r2SCAN meta-GGA gives Zr3SnN (space group Pm-3m) a volume of 18.4 Å3/atom.
r2SCAN meta-GGA predicts that Cu4CdGe2S7 (space group Cc) has a volume of 19.1 Å3/atom.
r2SCAN meta-GGA gives Rh3BSb (space group P63/mmc) a volume of 14.1 Å3/atom.
r2SCAN meta-GGA gives Sr10Bi4O3 (space group I4/mmm) a volume of 29.5 Å3/atom.
r2SCAN meta-GGA predicts that Sr8O7(O2) (space group Immm) (spin-paired calculation) has a volume of 17.0 Å3/atom.
r2SCANh gives TlSr20Au7O32 (space group I-42m) a volume of 15.1 Å3/atom.
r2SCAN meta-GGA gives Y12Pd5In (space group Immm) a volume of 26.5 Å3/atom.
r2SCAN meta-GGA predicts that Ba2Ti3O8 (space group C2/m) has a volume of 14.4 Å3/atom.
r2SCAN meta-GGA gives Pt4Cu5 (space group I4/mmm) a volume of 13.2 Å3/atom.
HSE06+D3 predicts that Ag2SnSe2S (space group Cmc21) has a volume of 25.4 Å3/atom.
r2SCANh gives Mg16S15Br (space group I-43m) a volume of 23.1 Å3/atom.
r2SCAN meta-GGA predicts that Mg6SiO8 (space group Fm-3m) has a volume of 9.6 Å3/atom.
r2SCAN meta-GGA predicts that LiTi3O6 (space group Cm) has a volume of 10.2 Å3/atom.
DFT-LDA predicts that NaZr2AsTe2 (space group R-3m) has a volume of 23.7 Å3/atom.
r2SCAN meta-GGA predicts that malayaite (CaSnSiO5) has a volume of 12.2 Å3/atom. Measurements on it find a volume of 12.17 Å³/atom (diffraction).
r2SCAN meta-GGA gives RhSi31B16P16 (space group C2) a volume of 15.2 Å3/atom.
r2SCAN meta-GGA gives Zr5SiSb3 (space group P63/mcm) a volume of 21.0 Å3/atom.
r2SCAN+rVV10 predicts that Sn3SbSe6 (space group P21/m) has a volume of 27.3 Å3/atom.
r2SCAN meta-GGA gives CaYPt4Si4 (space group P4mm) a volume of 17.3 Å3/atom.
r2SCAN meta-GGA predicts that Ti4TaN4 (space group I4/m) has a volume of 10.6 Å3/atom.
r2SCAN meta-GGA gives Hf14ZrOsO32 (space group P1) a volume of 11.5 Å3/atom.
r2SCAN meta-GGA gives ScPd2Sn2 (space group Pmmn) a volume of 20.3 Å3/atom.
optB86b-vdW predicts that Ge2Te3 (space group R-3m) has a volume of 27.1 Å3/atom.
r2SCAN+rVV10 predicts that Sc6As2S (space group P-62m) has a volume of 18.9 Å3/atom.